DFT results

Pd2AuInSn in P3m1
functional: BLYP
density of states within about 0.2 eV of the Fermi level: 0.482 states/eV per atom

cadmium thiogallate (CdGa2S4), pressure: 6 GPa
functional: DFT-PBEsol
hole mass (harmonic mean over directions): 0.379 m_e
shear modulus (Hill average): 25.94 GPa
Young's modulus (Hill average): 69.04 GPa
elastic constant C11: 89.02 GPa
elastic constant C12: 48.80 GPa
experimental value: CdGa2S4 (I-4) at ambient pressure: hole mass = 0.59 m_e (single crystal, 10 K, analysis of measured exciton spectra)

Ga2PN in P-4m2, #115
functional: DFT (LDA)
volume: 15.4 Å³ per atom

fluorite-type strontium fluoride, pressure: 5 GPa
functional: DFT-PBE
volume: 15.7 Å³ per atom
experimental value: SrF2 (Fm-3m) at ambient pressure: volume = 15.54 Å³/atom (diffraction)

Al4P3As in R3m, #160
functional: PET-MAD-S 1.6 (machine-learned potential)
shear modulus (Hill average): 45.39 GPa
Young's modulus (Hill average): 113.7 GPa
elastic constant C11: 146.3 GPa
elastic constant C12: 46.71 GPa
elastic constant C13: 36.72 GPa
elastic constant C33: 156.7 GPa

Sc4SeN3 in Pm-3m, #221
functional: DFT-PBEsol
density: 4.685 g/cm³
mean distance to the nearest neighbour: 2.371 Å
lattice constant a: 4.742 Å
mean distance from Se to its 6 nearest neighbours: 2.371 Å
mean distance from N to its 6 nearest neighbours: 2.371 Å

NaYSe2 in R-3m, #166
functional: HSE06@PBE
calculated smallest direct gap: 3.810 eV

rock-salt magnesium sulfide, pressure: 10 GPa
functional: DFT-PBE
hole mass (harmonic mean over directions): 0.511 m_e